Computed values

According to PBEsol, BiNbO4 (space group Cmc21) (remark: without LO-TO splitting) has a highest phonon wavenumber at q = 0 (without LO–TO splitting) of 857 1/cm. Experiment gives BiNbO4 (Pnna) a highest zone-centre phonon of 894 cm⁻¹ (powder, Raman scattering at room temperature). According to MACE-MPA-0 (machine-learned potential), BaCaCu4Si4 (space group Cmmm, No. 65) (using the BaCaAu4Si4 cell parameters) (remark: without LO-TO splitting) has a highest phonon wavenumber at q = 0 (without LO–TO splitting) of 289 1/cm. At the PBEsol level, MoNi2Ru (space group P4/mmm, No. 123) (remark: without LO-TO splitting) shows a highest phonon wavenumber at q = 0 (without LO–TO splitting) of 251 1/cm. At the PET-OMat-S (machine-learned potential) level, CuAu2In4 (space group R-3m, No. 166) (remark: without LO-TO splitting) shows a highest phonon wavenumber at q = 0 (without LO–TO splitting) of 197 1/cm. At the r2SCAN level, LaZrNbO6 (space group P312, No. 149) (remark: without LO-TO splitting) shows a highest phonon wavenumber at q = 0 (without LO–TO splitting) of 719 1/cm. According to r2SCAN, Rh2ZnIn (space group P4/mmm, No. 123) (using the Rh2ZnAl cell parameters) (remark: without LO-TO splitting) has a highest phonon wavenumber at q = 0 (without LO–TO splitting) of 262 1/cm. At the r2SCAN level, Al6Si5 (space group R-3c, No. 167) ((0001) biaxial strain, ε = -1.6%) (remark: without LO-TO splitting) shows a highest phonon wavenumber at q = 0 (without LO–TO splitting) of 442 1/cm. At the PBEsol level, B2 MnPd (space group Pm-3m) (-2% biaxial strain in the (110) plane) (remark: not the ground state; without LO-TO splitting) shows a highest phonon wavenumber at q = 0 (without LO–TO splitting) of 238 1/cm. According to PET-OMat-S (machine-learned potential), Ba3AsBr3 (space group Pm-3m, No. 221) (remark: without LO-TO splitting) has a highest phonon wavenumber at q = 0 (without LO–TO splitting) of 107 1/cm. At the optB88-vdW level, Hf2PSe2 (space group R-3m) (remark: without LO-TO splitting) shows a highest phonon wavenumber at q = 0 (without LO–TO splitting) of 364 1/cm. At the rVV10 level, Ta2Sn2S7Se (space group P3m1, No. 156) (uniaxially strained by +1.5% along [11-20]) (remark: without LO-TO splitting) shows a highest phonon wavenumber at q = 0 (without LO–TO splitting) of 352 1/cm. According to r2SCAN, Y2In2GaN5 (space group R-3m) (-2.25% biaxial strain in the (10-10) plane, other dimensions held) (remark: without LO-TO splitting) has a highest phonon wavenumber at q = 0 (without LO–TO splitting) of 632 1/cm. According to r2SCAN, LuAuOSe (space group Cmme, No. 67) (remark: without LO-TO splitting) has a highest phonon wavenumber at q = 0 (without LO–TO splitting) of 522 1/cm. According to CHGNet 0.3.0 (machine-learned potential), Ga3AlN4 (space group I-42m, No. 121) (uniaxially strained by -4.5% along [001]) (remark: without LO-TO splitting) has a highest phonon wavenumber at q = 0 (without LO–TO splitting) of 603 1/cm. At the HSE06 level, Y2SiAlC (space group P4/mmm, No. 123) (remark: without LO-TO splitting) shows a highest phonon wavenumber at q = 0 (without LO–TO splitting) of 801 1/cm. At the PBEsol level, SnHgSe2 (space group R3m) (remark: without LO-TO splitting) shows a highest phonon wavenumber at q = 0 (without LO–TO splitting) of 162 1/cm.